According to DFT-r2SCAN, neutral antisite tungsten on the zinc sublattice in tetragonal WPd$_{6}$Zn (space group P4/mmm, No. 123) (32-atom cell, from the pure elements) has an E$_{form}$ of 3.02 eV.
According to LDA+U, Ga substituting for Os in Rb2OsF2Br4 (space group C2/m) (1 in 4) has a total magnetic moment per cell of 7 μ_B and a largest single-site spin moment (m$_{max}$) of 1.594 μ_B.
According to DFT-r2SCAN, the (110) surface of TaNbWMo (space group F-43m) (4.5 Å film) has a computed bandgap energy of 0.00 eV.
According to DFT-PBEsol, orthorhombic BaSrGe$_{3}$ (space group Cmcm, No. 63) has a cell volume per atom of 27.5 Å^3/atom.
At the DFT-PBEsol level, monoclinic Zr$_{3}$W$_{3}$N$_{4}$(100) surface (space group C2, No. 5) (7.8 Å film) shows an average DOS within approximately ±0.2 eV of the Fermi level of 0.503 states/eV per atom.
According to DFT-r2SCAN, the (101) surface of Ba2Ag (space group I4/mmm) (11.7 Å film) has an average DOS within approximately ±0.2 eV of the Fermi level of 1.121 states/eV per atom.
At the DFT-r2SCAN level, an oxygen atom occupying a nitrogen lattice site (site 2 of 3) in wurtzite-derived Zn$_{3}$MoN$_{4}$ (1 in 16) shows a computed widest band gap in the vicinity of the Fermi level of 2.186 eV and a computed energy of the lowest unoccupied state relative to the highest occupied state of 0.099 eV.
At the DFT-r2SCAN level, hexagonal UHg$_{2}$ (space group P6/mmm, No. 191) shows a net spin moment of 1.12 μB/atom.
At the DFT-r2SCAN level, a magnesium atom occupying a silicon lattice site in A15 trivanadium silicide (1 in 8) shows a lattice parameter a of 4.709 Å, a mean dopant-site bond length (CN = 12) of 2.732 Å and a change in average atomic volume of 1.720 %.
At the DFT (LDA) level, a sheet of SnAs (space group R3m) (2 layers) shows a cleaving energy of 0.30 J/m².
According to DFT (LDA), trigonal La$_{2}$Fe$_{3}$ (space group P$\bar{3}$m1, No. 164) (remark: doubtful: it includes the strain energy of another functional's geometry) has a ΔE$_{f}$ of 0.02 eV per atom.
According to Stillinger-Weber (force field), CdHgZn3S5 (space group Pm) has an isotropic aggregate V$_{S}$ of 2.496 km/s and an elastic-constant Debye temperature T$_{D}$ of 298.6 K.
At the r²SCAN+D3(BJ) level, trigonal MgZn$_{2}$O$_{3}$(11$\bar{2}$0) surface (space group P$\bar{3}$m1, No. 164) (6.0 Å film) shows a computed bandgap energy of 1.15 eV. As measured, MgZn2O3 (alloy, P63mc) has a band gap of 3.99 eV (film, optical transmission).
At the HISS level, orthorhombic LaLu$_{2}$AlO$_{6}$ (space group Pmn2$_{1}$, No. 31) (remark: doubtful) shows a hole effective mass m$_{h}$* harmonically averaged over directions of 2.270 mₑ.
At the DFT-r2SCAN level, an arsenic atom occupying a germanium lattice site in tetragonal Fe$_{6}$AlGe (space group P4/mmm, No. 123) (1 in 4) shows an average DOS within approximately ±0.4 eV of the Fermi level of 0.468 states/eV per atom, a spin polarization near E$_{F}$ of -9.31 %, a total magnetic moment per cell of 60.28 μ_B and a largest single-site spin moment (m$_{max}$) of 2.679 μ_B.
According to vdW-DF-cx, the (110) surface of CrIr2Zn (space group P4/mmm) (3.8 Å film) has a vacuum work function of 4.77 eV.